formula & symmetry & system & functional & remark & result & measured \\
\hline
Tl2CS & R-3m, rhombohedral & - & DFT (PBEsol) & - & density 10.09 g/cm³; mean distance to the nearest neighbour 2.586 Å; lattice constant a 3.690 Å; lattice constant c 18.97 Å; mean distance from the Tl site to its 3 nearest neighbours 2.511 Å & - \\
Ru2TaTi & P4/mmm, tetragonal & - & MACE-MPA-0 (machine-learned potential) & - & volume 15.2 Å³/atom & - \\
La4O3S3 & P2/m, monoclinic & - & DFT (PBEsol) & - & calculated smallest direct gap 1.215 eV & - \\
LaCrGe3 & P63/mmc & spins ferromagnetic & DFT (PBEsol) & - & net magnetic moment 0.26 μB/atom & LaCrGe3 (hexagonal, P63/mmc): saturation moment per atom 0.25 μB \\
Ti3CaBa2O9 & P4/mmm, tetragonal & - & DFT (PBE) & doubtful & hole mass (harmonic mean over directions) 1.260 m_e & - \\
Zr2ThO6 & P-31m, trigonal & - & DFT (r2SCAN) & - & mean electronic relative permittivity 4.338; long-wavelength refractive index (mean over directions) 2.083; birefringence (extraordinary less ordinary index) -0.130 & - \\
ordered Ti0.5Zr0.5N & P4/mmm, tetragonal & at 8 GPa & DFT (PBE) & - & lattice constant a 3.119 Å; lattice constant c 4.399 Å; density 6.484 g/cm³; mean distance to the nearest neighbour 2.200 Å; shortest distance from N to its first shell of neighbours 2.200 Å; longest distance from N to its first shell of neighbours 2.205 Å & - \\
RhMnAgO4 & Imma, orthorhombic & - & DFT (r2SCAN) & - & largest spin moment on one atom 3.660 μB & - \\
WTi2HfO8 & Imm2, orthorhombic & - & MACE-MPA-0 (machine-learned potential) & - & bulk modulus 186 GPa & - \\
TaZrCN & P4/mmm, tetragonal & - & PET-MAD-S 1.6 (machine-learned potential) & - & bulk modulus 229 GPa & - \\
ordered SnS0.5Se0.5 & R-3m, rhombohedral & - & PET-OMat-S (machine-learned potential) & - & shear modulus (Hill average) 22.80 GPa; Young's modulus (Hill average) 59.47 GPa; elastic constant C11 81.14 GPa; elastic constant C12 29.09 GPa; elastic constant C13 42.53 GPa; elastic constant C33 64.39 GPa & - \\
Ag & Im-3m, cubic & - & MACE-MPA-0 (machine-learned potential) & - & volume 18.3 Å³/atom & Ag (Fm-3m): volume 16.87 Å³/atom (diffraction) \\
Ti2V3MoN6 & P3m1 & at 10 GPa & DFT (PBE) & - & density of states within about 0.4 eV of the Fermi level 0.660 states/eV per atom & - \\
Mg2GeSiN4 & Pc, monoclinic & ε_[100] = +3.6%, uniaxial & DFT (PBEsol) & - & volume 11.4 Å³/atom & - \\
orthorhombic LaYO3 & Pnma & started as Pna21 & DFT (r2SCAN) & - & density 6.003 g/cm³; mean distance to the nearest neighbour 2.276 Å; lattice constant a 6.087 Å; lattice constant b 8.524 Å; lattice constant c 5.881 Å; shortest distance from Y to another atom 2.241 Å & a = 5.89, b = 6.086, c = 8.511 Å (orthorhombic perovskite, Pbnm setting, on the paper's own axes) \\
Co3RuGe2Si2 & Cm, monoclinic & ε_biax = -3% in the (001) plane, all other strains zero & optB86b-vdW & - & density of states within about 0.2 eV of the Fermi level 0.532 states/eV per atom & - \\
GeSi2 & P3m1, trigonal & ε_[0001] = -3%, uniaxial & DFT (PBE) & - & calculated smallest direct gap 0.685 eV & - \\
InSc2Y3N6 & Cm, monoclinic & (001) in-plane biaxial strain of -2% & DFT (PBEsol) & - & volume 12.7 Å³/atom & - \\
Ta3WO8 & Pmmm, orthorhombic & ε_[100] = +0.8%, uniaxial & PET-MAD-S 1.6 (machine-learned potential) & - & volume 11.6 Å³/atom & - \\
Bi2RuFeO6 & R3 & -3% biaxial strain in the (0001) plane & DFT (PBE) & - & volume 12.7 Å³/atom & - \\
SnSi5C4Ge2 & P3m1, trigonal & - & GFN1-xTB (tight binding) & - & volume 15.1 Å³/atom & - \\
face-centered cubic Ni & - & - & DFT (PBE) & - & net magnetic moment 0.64 μB/atom & saturation moment per atom 0.6 μB (fcc) \\
ordered Cd0.75Zn0.25Te & P3m1, trigonal & - & DFT (PBE) & without LO-TO splitting & highest zone-center phonon frequency 173 cm-1 & - \\
TaI4 & P4/mcc & - & DFT (PBEsol) & - & volume 44.1 Å³/atom & - \\
Co2Pd & Cmcm & no spin & DFT (PBEsol) & - & lattice constant a 2.555 Å; lattice constant c 4.069 Å; density 10.56 g/cm³; mean distance to the nearest neighbour 2.419 Å & - \\
Sr2LaTaO6 & Pmm2 & at 2 GPa & MACE-MPA-0 (machine-learned potential) & - & volume 17.1 Å³/atom & - \\
Sn2Ge3SSe4 & Cm & -0.5% biaxial strain in the (001) plane & DFT (r2SCAN) & - & volume 24.8 Å³/atom & - \\
RhW & P4/mmm, tetragonal & - & DFT (LDA) & - & density of states within about 0.2 eV of the Fermi level 0.495 states/eV per atom; mean Fermi velocity 7.321 10⁵ m/s & - \\
PdPt3Co2Si3 & Amm2, orthorhombic & - & PET-OMat-S (machine-learned potential) & without LO-TO splitting & highest zone-center phonon frequency 417 cm-1 & - \\
LiGaS2 & P21 & - & PET-OMAD-S+D3(BJ) (machine-learned potential) & - & formation energy -1.09 eV/atom & - \\
YCoCu & Imma & - & DFT (PBE) & - & volume 16.1 Å³/atom & - \\
PbFe2HfO6 & R3 & - & SevenNet-l3i5 (machine-learned potential) & - & elastic constant C44 38.01 GPa; Poisson's ratio (Hill average) 0.326; longitudinal speed of sound in a polycrystal 4.856 km/s; transverse speed of sound in a polycrystal 2.469 km/s; elastic Debye temperature 354.8 K & - \\